DFT results

When CoNiP [P4/nmm] is calculated with PBEsol, the enthalpy of formation is -0.63 eV atom⁻¹.
We ran PBEsol on Hg$_{6}$S$_{5}$Te [P3m1] and found that its volume per atom is 26.8 Å^3/atom.
We ran LDA on LuOs$_{2}$Si$_{2}$ [I4/mmm] and found that its volume per atom is 15.7 Å^3/atom.
We ran r²SCAN on YAgGe2S4 [P2/m] and found that its direction-averaged hole mass m$_{h}$ (harmonic mean) is 0.265 m_0.
When Ru$_{2}$IrSi$_{3}$ [P4/mmm] is calculated with LDA, the calculated E$_{g}$ is 0.00 eV.
We ran r²SCAN on Ni$_{6}$InSb [P$\bar{6}$m2] and found that its D$_{calc}$ is 9.754 g cm⁻³, its mean nearest-neighbour distance is 2.537 Å, its lattice constant a is 5.245 Å, its unit-cell parameter c is 4.206 Å and its mean bond length between the Ni site and its 12 nearest neighbours is 2.601 Å.
We ran SCAN on aluminum niobate (AlNbO$_{4}$) [F$\bar{4}$3m] (remark: doubtful: it includes the strain energy of another functional's geometry) and found that its enthalpy of formation is -3.07 eV atom⁻¹.
When NbCu$_{2}$ [P6/mmm] (12 GPa) is calculated with WC, the near-Fermi-level density of states (DOS, window half-width ≈ 0.2 eV) is 0.302 states/eV per atom and the average electron speed at the Fermi level is 5.377 10⁵ m/s.
We ran HSE06 on RhAl3 [Pm-3n] and found that its calculated E$_{g}$ is 0.00 eV.
We ran PBEsol on Ag$_{2}$CdGeTe$_{2}$Se$_{2}$ [C2] ((100) biaxial strain, ε = +1.5%) and found that its volume per atom is 28.5 Å^3/atom.
When copper aluminum ditelluride (CuAlTe$_{2}$) [I$\bar{4}$2d] is calculated with PET-OMAD-S (machine-learned potential), the directionally averaged lattice thermal conductivity κ$_{L}$ at 300 K is 9.728 W/mK, the basal-plane (⊥ c) lattice thermal conductivity at T = 300 K is 9.749 W/mK, the κ$_{ph}$ ∥ c at 300 K is 9.687 W/mK and the Tr(κ$_{L}$)/3 at 300 K with zero isotopic mass variance is 9.928 W/mK. Measurements on CuAlTe2 (I-42d) find a thermal conductivity of 5.6 W/(m K) (300 K, less the electrons' part) and a thermal conductivity of 0.032 W/(cm K), or 3.2 W/(m K) (chalcopyrite).
When In$_{2}$AlN$_{2}$P [P3m1] is calculated with PBEsol, the stiffness matrix element C33 is 212.6 GPa, the stiffness matrix element C44 is 31.38 GPa, the ν$_{VRH}$ is 0.337, the empirically predicted hardness H$_{V}$ is 6.103 GPa, the longitudinal sound velocity v$_{l}$ (polycrystalline) is 5.606 km s⁻¹ and the transverse sound velocity v$_{t}$ of the polycrystalline aggregate is 2.780 km s⁻¹.
We ran PBEsol on BeAg2PbSe4 [I-4] and found that its bulk modulus B$_{0}$ is 57 GPa.
We ran PBEsol on CsInBr$_{3}$ [Imm2] ((001) biaxial strain, ε = -1.5%) and found that its calculated lowest direct bandgap is 2.600 eV.
We ran PET-MAD-S 1.6+D3(BJ) (machine-learned potential) on TaRuBi [F$\bar{4}$3m] and found that its longitudinal sound velocity v$_{l}$ (polycrystalline) is 4.422 km s⁻¹, its transverse sound velocity v$_{t}$ of the polycrystalline aggregate is 2.042 km s⁻¹ and its θ$_{D}$ from elastic constants is 252.3 K.
We ran HSE06 on Ba2ZnIn3 [Cm] (on the lattice of Ba2MgIn3) and found that its calculated E$_{g}$ is 0.00 eV.